compound  space group  case  method  remark  result  lab value
Pb2ZrTiO6  P21/c  -  GGA-PBEsol  -  mean atomic volume 12.9 Å³/atom  -
O3ScTi  R3c, No. 161  -  DFT-LDA  -  calculated density 4.426 g/cm3; mean nearest-neighbour distance 1.977 Å; lattice constant a 5.148 Å; c lattice constant 13.81 Å; average of the 6 shortest interatomic distances from the Sc site 2.109 Å  -
AlInO3  R3c, No. 161  -  GGA-PBEsol  -  calculated density 6.171 g/cm3; mean nearest-neighbour distance 1.935 Å; lattice constant a 5.151 Å; c lattice constant 13.34 Å; average of the 6 shortest interatomic distances from the In site 2.195 Å  -
BiLi2NbO6  R3, No. 146  -  GGA-PBEsol  -  mean atomic volume 11.8 Å³/atom  -
CN2Ta3  C2/m, No. 12  [100] axis strained by +1%, remaining dimensions unchanged  PET-OMAD-S (machine-learned potential)  -  strain energy 1.688 meV atom⁻¹; tension-positive uniaxial stress 4.965 GPa  -
wurtzite aluminum antimonide  -  (0001) plane strained biaxially by +2.25%  CHGNet 0.3.0+D3(BJ) (machine-learned potential)  -  mean atomic volume 29.3 Å³/atom  unstrained AlSb (F-43m): volume = 28.86 Å³/atom (diffraction)
titanium  Fm-3m, No. 225  -  GGA-PBEsol  -  density of states within about 0.2 eV of the Fermi energy 1.651 states/eV per atom; average electron speed at the Fermi level 3.553 10⁵ m/s  -
Al5BN3P3  Cm, No. 8  pressure: 3 GPa  GGA-PBE  -  density of states within about 0.4 eV of the Fermi energy 0.073 states/eV per atom  -
S3SeW2  R3m, No. 160  -  GFN1-xTB (tight binding)  -  theoretical minimum direct band gap 1.708 eV  -
O6SnSr2Zr  I4/m, No. 87  -  TPSS  doubtful: it includes the strain energy of another functional's geometry  relative total energy (Amm2 phase taken as zero) -41.83 meV atom⁻¹  -
GaSbP2  P-4m2  -  GGA-PBEsol  -  formation energy per atom 0.16 eV atom⁻¹  -
Al2AsSb  P3m1, No. 156  -  r²SCAN  -  mean atomic volume 26.1 Å³/atom  -